Calculated properties

When orthorhombic dizinc titanate (#74) is calculated with r²SCAN+rVV10, the volume is 11 Å³ per atom. In experiments on Zn2TiO4 (P4322), the volume is 10.81 Å³/atom (diffraction). We ran GGA-PBEsol on orthorhombic AuTa₄ (#69) (-3% biaxial strain in the (010) plane) and found that its volume is 17 Å³ per atom. We ran GGA-PBEsol on trigonal Hg₅MgSe₄Te₂ (#156) (+2% biaxial strain in the (0001) plane) and found that its volume is 31 Å³ per atom. We ran LDA on hexagonal InTi₂C (#194) (-2.25% uniaxial strain along [0001]) and found that its volume is 14 Å³ per atom. We ran PBEsol+D3 on orthorhombic CdMg₃O₄ (#47) (+1.5% uniaxial strain along [100]) and found that its volume is 10 Å³ per atom. When trigonal V₄As₂CN (#164) is calculated with GGA-PBEsol, the volume is 11 Å³ per atom. We ran LDA on La3RhAl3Sn2 (P-62m) and found that its volume is 23 Å³ per atom. We ran MACE-MPA-0 (machine-learned potential) on tetragonal RhMnCaP₂ (#119) (-1% uniaxial strain along [100]) and found that its volume is 16 Å³ per atom. We ran GGA-PBEsol on orthorhombic Au₂RbPSe₄ (#23) and found that its volume is 28 Å³ per atom. When rhombohedral ZrBi₂CaO₆ (#146) (at 6 GPa) is calculated with GGA-PBEsol, the volume is 14 Å³ per atom. We ran GFN1-xTB (tight binding) on trigonal AlGa₃P₂As₂ (#156) (+1.6% uniaxial strain along [1-100]) and found that its volume is 23 Å³ per atom. We ran GGA-PBEsol on trigonal BiYO₂S (#156) and found that its volume is 17 Å³ per atom. We ran SevenNet-l3i5 (machine-learned potential) on HgBe3S3Te (R3m) and found that its volume is 21 Å³ per atom. When hexagonal lanthanum aluminum germanide (#187) is calculated with AM05+SOC, the volume is 23 Å³ per atom. In the lab, LaAlGe (I41md) shows a volume of 23.23 Å³/atom (diffraction). We ran Stillinger-Weber (force field) on trigonal Zn₆SSeTe₄ (#156) and found that its volume is 26 Å³ per atom. We ran rVV10 on CoNi2Ga (P4/mmm) and found that its volume is 12 Å³ per atom.